HSE06 hybrid DFT run on LaSc2Zn in P4/mmm, zirconium at the scandium position, 1-in-16 replacement finished: energy of substitution = 0.34 eV
MS-B86bl run on Si5C2Sn3 in Cm, neutral silicon monovacancy (next to 3 C), 30-atom supercell, elemental reference states (remark: doubtful: it includes the strain energy of another functional's geometry) finished: formation enthalpy = 3.70 eV
DFT (PBEsol) run on Cd2Nb2O7 in C2/m finished: V/N = 15.1 Å^3/atom [experiment: Cd2Nb2O7 (Fd-3m): volume 12.67 Å³/atom (diffraction)]
rVV10 run on NiCO5 in P1, 2D form, number of layers: 1 (remark: doubtful: the run may have ended in a false, metastable or unconverged electronic or spin state) finished: heat of formation = -0.76 eV per atom